{"formula": "NbPd2", "sg": "Immm, #71", "xc": "DFT (PBEsol)", "V/N [Å³ per atom]": 15.2}
{"formula": "Al3NP2", "sg": "P3m1, #156", "case": "-1.6% biaxial strain in the (11-20) plane", "xc": "PET-OMat-S (machine-learned potential)", "V/N [Å³ per atom]": 16.9}
{"formula": "YPtAs", "sg": "F-43m, #216", "xc": "PET-OMAD-S (machine-learned potential)", "V/N [Å³ per atom]": 21.3}
{"formula": "tetragonal diplatinum silicide", "xc": "r2SCAN meta-GGA", "V/N [Å³ per atom]": 15.4, "experiment": "volume = 15.49 Å³/atom (diffraction)"}
{"formula": "AuIn2", "sg": "Fm-3m", "case": "+1% biaxial strain in the (111) plane", "xc": "PET-MAD-S 1.6 (machine-learned potential)", "V/N [Å³ per atom]": 23.9, "experiment": "unstrained AuIn2 (Fm-3m): volume = 22.91 Å³/atom (diffraction)"}
{"formula": "B3N2As", "sg": "I-4m2, #119", "xc": "r2SCAN meta-GGA", "V/N [Å³ per atom]": 8.2}
{"formula": "rock-salt lead selenide", "sg": "Fm-3m, #225", "case": "-2.4% biaxial strain in the (001) plane", "xc": "PBEsol+SOC", "V/N [Å³ per atom]": 26.9, "experiment": "unstrained PbSe (Fm-3m): volume = 28.71 Å³/atom (diffraction)"}
{"formula": "NbIr3", "sg": "Pm-3m, #221", "xc": "revPBE", "V/N [Å³ per atom]": 15.2, "experiment": "volume = 14.75 Å³/atom (diffraction)"}
{"formula": "CsAu2", "sg": "P6/mmm, #191", "xc": "RPBE", "V/N [Å³ per atom]": 37.4}
{"formula": "zinc-blende gallium arsenide", "case": "at 6 GPa", "xc": "DFT (PBEsol)", "V/N [Å³ per atom]": 21.1, "experiment": "GaAs (F-43m) at ambient pressure: volume = 22.59 Å³/atom (diffraction)"}
{"formula": "GaAlN2", "sg": "P4/mmm, #123", "xc": "PET-OMat-S (machine-learned potential)", "V/N [Å³ per atom]": 9.1}
{"formula": "Mo2CSi", "sg": "Pmm2, #25", "xc": "DFT (PBE)", "V/N [Å³ per atom]": 13.0}
{"formula": "calcium fluoride", "sg": "Fm-3m, #225", "case": "+1% uniaxial strain along [001]", "xc": "DFT (PBEsol)", "V/N [Å³ per atom]": 13.4, "experiment": "unstrained CaF2 (Fm-3m): volume = 13.58 Å³/atom (diffraction)"}
{"formula": "ZnO", "sg": "F-43m", "xc": "PET-MAD-S 1.6 (machine-learned potential)", "V/N [Å³ per atom]": 11.8, "experiment": "ZnO (P63mc): volume = 11.90 Å³/atom (293 K, diffraction)"}
{"formula": "TiSiC2", "sg": "P3m1, #156", "case": "-1% uniaxial strain along [1-100]", "xc": "DFT (PBEsol)", "V/N [Å³ per atom]": 11.4}
{"formula": "Al2NbRu3", "sg": "P4/mmm, #123", "xc": "DFT (PBEsol)", "V/N [Å³ per atom]": 14.0}
{"formula": "AlBNP", "sg": "P3m1, #156", "case": "-1% uniaxial strain along [11-20]", "xc": "DFT (PBEsol)", "V/N [Å³ per atom]": 11.3}
{"formula": "vacancy-ordered double perovskite rubidium hexabromopalladate", "xc": "DFT (PBEsol)", "V/N [Å³ per atom]": 30.5, "experiment": "volume = 27.94 Å³/atom (diffraction)"}
{"formula": "zinc-blende CdTe", "sg": "F-43m", "case": "at 3 GPa", "xc": "LAK", "V/N [Å³ per atom]": 35.0, "experiment": "CdTe (F-43m) at ambient pressure: volume = 34.01 Å³/atom (diffraction)"}
{"formula": "NbPt2", "sg": "Immm, #71", "xc": "DFT (PBEsol)", "V/N [Å³ per atom]": 15.5, "experiment": "volume = 15.60 Å³/atom (diffraction)"}
{"formula": "hexagonal cadmium sulfide", "xc": "r2SCAN meta-GGA", "V/N [Å³ per atom]": 25.3, "experiment": "volume = 25.12 Å³/atom (diffraction)"}
{"formula": "alpha-Sn", "sg": "Fd-3m", "xc": "PBE+D3(BJ)", "V/N [Å³ per atom]": 35.9, "experiment": "volume = 34.19 Å³/atom (diffraction)"}
{"formula": "wurtzite MgSe", "sg": "P63mc", "xc": "PET-OMat-S (machine-learned potential)", "V/N [Å³ per atom]": 26.9}
{"formula": "ScAlGaN3", "sg": "P3m1, #156", "xc": "DFT (PBEsol)", "V/N [Å³ per atom]": 9.6}
{"formula": "B1 calcium sulfide", "case": "+0.8% biaxial strain in the (111) plane", "xc": "PET-OMat-S (machine-learned potential)", "V/N [Å³ per atom]": 23.6, "experiment": "unstrained CaS (Fm-3m): volume = 23.03 Å³/atom (diffraction)"}
{"formula": "SiO2", "sg": "Cc", "xc": "rigid-ion Morse (force field)", "remark": "doubtful: it relaxed to a cell whose proportions differ from the given one's by over 8%", "V/N [Å³ per atom]": 14.7, "experiment": "volume = 14.74 Å³/atom (diffraction)"}
{"formula": "K2Mg2SbP", "sg": "Imma, #74", "xc": "DFT-LDA", "V/N [Å³ per atom]": 26.7}
{"formula": "HfSiC2", "sg": "P-4m2, #115", "xc": "DFT (PBEsol)", "V/N [Å³ per atom]": 13.0}
{"formula": "LaRh2Si2", "sg": "I4/mmm, #139", "xc": "DFT (PBE)", "V/N [Å³ per atom]": 17.7}
{"formula": "Hf2CN", "sg": "R3m, #160", "xc": "DFT (PBEsol)", "V/N [Å³ per atom]": 14.9}
{"formula": "niobium monoxide", "sg": "Pm-3m, #221", "xc": "MS2", "V/N [Å³ per atom]": 12.7, "experiment": "volume = 12.44 Å³/atom (diffraction)"}
{"formula": "titanium difluoride", "sg": "Fm-3m, #225", "xc": "SevenNet-l3i5 (machine-learned potential)", "V/N [Å³ per atom]": 11.6, "experiment": "volume = 11.42 Å³/atom (diffraction)"}